Simulation summary

| Compound | Symmetry | System | measured | Method | Remark | Total magnetic moment per atom [Bohr magnetons per atom] |
|---|---|---|---|---|---|---|
| Fe₄Ge (110) | I4/m | 8.7 Å film | - | PBEsol | - | 1.83 |
| TiCu₃Ag₅ | Imm2 | - | - | HSEsol | - | 0.20 |
| GdVO4 | I41/amd | (100) surface, 10.8 Å film | - | HSE12s | - | 1.17 |
| CrPt₅ | - | (010)-oriented slab, about 12 Å thick, with Ir for the outermost Pt | - | PBEsol | - | 0.24 |
| matlockite-type dysprosium oxychloride | - | - | saturation moment per atom = 3.067 μB (tetragonal PbFCl-type, single crystal, in a saturating field, along a, 2 K, magnetometry) | HSE06 | - | 1.67 |
| Mn₂Co₃Si | Cmmm | - | - | r²SCAN | - | 1.52 |
| OsInO4 | P21/c | - | - | r²SCAN | - | 0.41 |
| PrAsO4 | I41/a | (001) surface, 5.7 Å film | - | r²SCAN | doubtful: the cell isn't fully relaxed | 0.33 |
| Mg₃Gd (110) | Fm-3m | 5.1 Å film | - | PBEsol | not the ground state | 1.83 |
| TiNbO₄ (100) | Pmma | 3.9 Å film | - | LDA | - | 0.09 |
| YAuSi | - | (001)-oriented slab, about 12 Å thick (on the ordered crystal's own axes), with Gd for the outermost Y | - | PBEsol | - | 0.80 |
| FePt₂Ni | - | (100)-oriented slab, about 9 Å thick | - | HLE17 | - | 1.15 |
| Co₃Pd | P-6m2 | - | - | PBEsol | - | 1.35 |
| TiMnFeAl | F-43m | (110) surface, 6.2 Å film | - | r²SCAN | doubtful | 0.98 |
| V₂Pt₃S₃Se₇ | Cm | - | - | rVV10 | - | 0.13 |
| Co5Ir7 | Cmmm | - | - | HSE06 | doubtful: the cell isn't fully relaxed | 0.91 |